We ran MS-PBEl on InMgCa (space group #129) (at 4 gigapascals) and found that its average DOS within approximately ±0.2 eV of the Fermi level is 0.393 states/eV per atom.
We ran r2SCAN on TaSi2 (space group #70) and found that its average DOS within approximately ±0.2 eV of the Fermi level is 0.235 states/eV per atom.
When CrIr3 (space group Pm-3m) (+3% uniaxial strain along [111]) is calculated with r2SCAN+SOC, the average DOS within approximately ±0.2 eV of the Fermi level is 0.711 states/eV per atom, the largest atomic spin magnetic moment is 2.567 μB and the largest magnitude of the atomic orbital moment μL is 0.086 μB.
We ran HSE06 on half-Heusler NiZnSb and found that its average DOS within approximately ±0.2 eV of the Fermi level is 0.297 states/eV per atom and its mean magnitude of the group velocity on the Fermi surface is 10.78 10⁵ m/s.
We ran AM05 on Ba2Sr3Pd (space group Immm) (-1.6% biaxial strain in the (001) plane) and found that its average DOS within approximately ±0.2 eV of the Fermi level is 0.957 states/eV per atom.
When ScCdNi4 (space group F-43m) (on the lattice of ScMnNi4) is calculated with r2SCAN, the average DOS within approximately ±0.2 eV of the Fermi level is 0.599 states/eV per atom.
We ran WC on AuCsFr2F6 (space group #225) and found that its average DOS within approximately ±0.2 eV of the Fermi level is 0.951 states/eV per atom.
Experimentally, CoMnGe (hexagonal Ni2In-type, P63/mmc) has an ordered moment of 2.4 μB (for Mn, NMR). We ran r2SCAN on Ni2In-type CoMnGe (+3% [11-20] uniaxial strain, lateral dimensions fixed) and found that its average DOS within approximately ±0.2 eV of the Fermi level is 0.380 states/eV per atom, its spin polarisation near the Fermi level is 2.28 %, its largest atomic spin magnetic moment is 3.709 μB, its E_strain is 9.554 meV per atom and its tension-positive uniaxial stress is 7.879 GPa.
We ran LDA on Mo2Zr3TiC3 (space group #156) and found that its average DOS within approximately ±0.2 eV of the Fermi level is 1.040 states/eV per atom.
When SnPtTa6 (space group #200) is calculated with HSE06 (remark: doubtful: the average over energy may be far from the value at the Fermi level itself, and can even change the other way), the average DOS within approximately ±0.2 eV of the Fermi level is 1.002 states/eV per atom.
When AlCuPtRu (space group #47) is calculated with SCAN, the average DOS within approximately ±0.2 eV of the Fermi level is 0.753 states/eV per atom and the mean magnitude of the group velocity on the Fermi surface is 3.199 10⁵ m/s.
We ran PBEsol on NiGe (space group P213) (remark: doubtful: the average over energy may be far from the value at the Fermi level itself, and can even change the other way) and found that its average DOS within approximately ±0.2 eV of the Fermi level is 0.427 states/eV per atom.
We ran LDA on MgLa2Ca (space group #99) and found that its average DOS within approximately ±0.2 eV of the Fermi level is 1.247 states/eV per atom and its mean magnitude of the group velocity on the Fermi surface is 2.710 10⁵ m/s.
When AgPdZn2 (space group P4/mmm) is calculated with HSE06, the average DOS within approximately ±0.2 eV of the Fermi level is 0.284 states/eV per atom.
When LaPd2Ga (space group R-3m) is calculated with HSE06, the average DOS within approximately ±0.2 eV of the Fermi level is 0.436 states/eV per atom and the mean magnitude of the group velocity on the Fermi surface is 6.614 10⁵ m/s.
We ran HSEsol on SnGe4C (space group P3m1) and found that its average DOS within approximately ±0.2 eV of the Fermi level is 0.143 states/eV per atom.
We ran HSE06 on TiNbMoCo (space group F-43m) and found that its average DOS within approximately ±0.2 eV of the Fermi level is 0.419 states/eV per atom, its spin polarisation near the Fermi level is 1.24 %, its Hill shear modulus is 89.18 GPa, its VRH Young's modulus is 229.4 GPa, its elastic stiffness c11 is 315.0 GPa and its elastic stiffness c12 is 110.3 GPa.
When Ru (space group #42) is calculated with LDA, the average DOS within approximately ±0.2 eV of the Fermi level is 0.752 states/eV per atom, the mean magnitude of the group velocity on the Fermi surface is 6.051 10⁵ m/s and the energy with respect to the hexagonal close-packed structure is 122.1 meV per atom.
When CuBa (space group #63) (at the lattice parameters of BaZn) is calculated with optB88-vdW, the average DOS within approximately ±0.2 eV of the Fermi level is 0.927 states/eV per atom and the mean magnitude of the group velocity on the Fermi surface is 3.611 10⁵ m/s.
When TiWCN (space group #160) (at 7.5 gigapascals) is calculated with r2SCAN+SOC, the average DOS within approximately ±0.2 eV of the Fermi level is 0.312 states/eV per atom.
We ran r2SCAN on SnSiC (space group #8) (at the lattice parameters of GeSiC) and found that its average DOS within approximately ±0.2 eV of the Fermi level is 0.187 states/eV per atom.
We ran PBEsol on Ti3TaC2N2 (space group #156) and found that its average DOS within approximately ±0.2 eV of the Fermi level is 0.361 states/eV per atom, its Hill shear modulus is 167.7 GPa, its VRH Young's modulus is 417.2 GPa, its elastic stiffness c11 is 500.5 GPa, its elastic stiffness c12 is 115.3 GPa and its elastic stiffness c13 is 151.3 GPa.
We ran PBEsol on Rh4SiP (space group #166) and found that its average DOS within approximately ±0.2 eV of the Fermi level is 0.488 states/eV per atom, its Hill shear modulus is 73.94 GPa, its VRH Young's modulus is 201.3 GPa, its elastic stiffness c11 is 334.8 GPa, its elastic stiffness c12 is 173.8 GPa and its elastic stiffness c13 is 213.5 GPa.
When Al2CuAg (space group #160) is calculated with optB86b-vdW, the average DOS within approximately ±0.2 eV of the Fermi level is 0.369 states/eV per atom.